{"compound": "digallium pentatelluride", "space_group": "I4/m", "method": "r²SCAN+rVV10", "theoretical maximum bandgap in the neighbourhood of the Fermi energy [eV]": 1.176, "theoretical gap between the highest occupied and lowest unoccupied levels [eV]": 1.176, "expt.": "Ga2Te5 (I4/m): smallest direct gap 1.36 eV (film, optical absorption corrected for scattering)"}
{"compound": "Co4InSe8", "space_group": "I-4m2", "method": "r2SCAN", "a-axis length [Å]": 7.236, "unit-cell edge length c [Å]": 10.23}
{"compound": "Ru2O5", "space_group": "C2/c", "system": "substitutional carbon on the oxygen site (C_O) (site 3 of 3), 1/20 substitution", "method": "MACE-MPA-0 (machine-learned potential)", "ΔE_sub [eV]": 3.15}
{"compound": "Pt3Pd13", "space_group": "Amm2", "system": "neutral palladium vacancy (V_Pd) (site 7 of 7), 32 atoms per supercell", "method": "SOGGA11", "electronic density of states near the Fermi level (within about 0.4 eV) [states/eV per atom]": 1.651}
{"compound": "MgSc4Zr", "space_group": "P4/mmm", "method": "r²SCAN-L", "theoretical VBM–CBM gap [eV]": 0.00}
{"compound": "(11-20) Zn3S2Te surface", "space_group": "P3m1", "system": "7.9 Å thick film", "method": "optB88-vdW", "theoretical VBM–CBM gap [eV]": 2.05}
{"compound": "AlSiS3", "space_group": "P-31m", "method": "PBEsol", "average volume per atom [Å3/atom]": 19.0}
{"compound": "(0001) Ir4Co surface", "space_group": "R-3m", "system": "10.8 Å thick film", "method": "PBEsol+SOC", "theoretical VBM–CBM gap [eV]": 0.00}